Calculated properties

MnTe (Fm-3m, #225), (111)-plane biaxial strain: +1% by r2SCAN (remark: not the ground state) => magnetic moment 2.4 Bohr magnetons per atom
Fe2CoPd3Ni2 (Pmmm, #47) by PBEsol => magnetic moment 1.2 Bohr magnetons per atom
MnFe2Ge (R-3m, #166), (0001)-plane biaxial strain: -3% by PBE (remark: doubtful) => magnetic moment 0.0 Bohr magnetons per atom; vs observed: unstrained MnFe2Ge (hexagonal DO19, P63/mmc): saturation moment per atom 1.212 μB (5 K, vibrating sample magnetometry)
BaCuF4 (Cmc21, #36), under biaxial strain of +3% in the (001) plane, other dimensions fixed by rSCAN => magnetic moment 0.2 Bohr magnetons per atom
MnFe2Co4Ni5 (Pmmm, #47), +3.6% uniaxial deformation along [001] by LDA => magnetic moment 1.3 Bohr magnetons per atom
CoFe (Pm-3m, #221) by WC => magnetic moment 2.2 Bohr magnetons per atom; vs observed: saturation moment per atom 2.35 μB (CsCl type (B2), atomically ordered)
Sr2Co2Zn5F18 (P-1) by r2SCAN => magnetic moment 0.0 Bohr magnetons per atom
Li5Cr4CoO10 (R-3m, #166) by r2SCAN => magnetic moment 0.6 Bohr magnetons per atom
CaRuO3 (Imma, #74) by PBEsol => magnetic moment 0.3 Bohr magnetons per atom
TiMoCo4 (P-6m2) by PBE => magnetic moment 0.4 Bohr magnetons per atom
MnFe2Ni9 (Cmmm, #65), (001)-plane biaxial strain: -0.5% by PBEsol => magnetic moment 1.2 Bohr magnetons per atom
BiFeO3 (R3m, #160) by r2SCAN+rVV10 => magnetic moment 0.0 Bohr magnetons per atom; vs observed: BiFeO3 (perovskite): saturation moment per atom 0.01 μB (in a saturating field, 5 K, weak ferromagnetism of canted antiferromagnet, epitaxial film, SQUID magnetometry)
Fe2CoPd (P4/mmm), -1.5% biaxial strain in the (001) plane, other dimensions held by PBEsol => magnetic moment 1.9 Bohr magnetons per atom
Ag2CrF6 (P-3m1) by PBE+U => magnetic moment 0.2 Bohr magnetons per atom
MnS (Cmc21, #36), -0.75% uniaxial deformation along [100] by LDA => magnetic moment 0.0 Bohr magnetons per atom
triclinic NiV2O6, +2% uniaxial deformation along [001] by r2SCAN => magnetic moment 0.2 Bohr magnetons per atom
LuPrSn6 (P4/mmm, #123), under biaxial strain of +1.6% in the (001) plane, other dimensions fixed by r2SCAN => magnetic moment 0.3 Bohr magnetons per atom
hcp Ni (P63/mmc) by r2SCAN => magnetic moment 0.7 Bohr magnetons per atom; vs observed: Ni (Fm-3m): saturation moment per atom 0.604 μB (extrapolated to 0 K)
VSnSe4, two-dimensional (2D) nanosheet, both in-plane lattice constants changed by -0.8% by PBEsol (remark: doubtful) => magnetic moment 0.0 Bohr magnetons per atom
CuCo3 (P4/mmm, #123) by PBE => magnetic moment 1.2 Bohr magnetons per atom
PdNi (P-3m1), -2% biaxial strain in the (0001) plane by r2SCAN => magnetic moment 0.5 Bohr magnetons per atom
NbTi3O8 (C2/m, #12), -1.2% uniaxial deformation along [100] by PBE => magnetic moment 0.0 Bohr magnetons per atom
CrSb (P63/mmc, #194), at 10 GPa by r2SCAN => magnetic moment 1.4 Bohr magnetons per atom
FeCoB2 (Pmn21), +2.4% shear strain between [001] and [100] by PBE => magnetic moment 0.3 Bohr magnetons per atom
rutile NiF2 by MS2 => magnetic moment 0.0 Bohr magnetons per atom
Ca2Cr2O5 (Pbam, #55), (001)-plane biaxial strain: -1% by HSE06 (remark: not the ground state) => magnetic moment 0.7 Bohr magnetons per atom
RbCoW2O8 (C2/m, #12) by PBE+U => magnetic moment 0.3 Bohr magnetons per atom
M'-DyTaO4 by SCAN (remark: not the ground state) => magnetic moment 0.8 Bohr magnetons per atom
Mn2P (P-62m, #189), magnetic ordering: ferromagnetic by LDA (remark: doubtful: it relaxed to a cell whose proportions differ from the given one's by over 8%) => magnetic moment 0.6 Bohr magnetons per atom
Ru2CoNi (P3m1), on the lattice of Ru2IrNi by PBE => magnetic moment 0.6 Bohr magnetons per atom
Sr4Mn6WO16 (I-4m2, #119) by PBE+U => magnetic moment 0.9 Bohr magnetons per atom
FeRhPdNi (Pmmm) by PBE => magnetic moment 1.2 Bohr magnetons per atom